Computed values

PET-OMat-S (machine-learned potential) run on O4SiTi (space group P-6m2), -0.5% uniaxial strain along [11-20] finished: E(ε) − E(0) = 0.121 meV/atom, uniaxial stress (tension positive) = -0.383 GPa
HSE06@PBE run on Ga3P2Sb (space group I-4m2), -1.5% biaxial strain in the (110) plane finished: computed smallest direct gap = 1.165 eV; vs measured: Ga3P2Sb (alloy, F-43m): band gap = 1.7 eV (film, spectroscopic ellipsometry)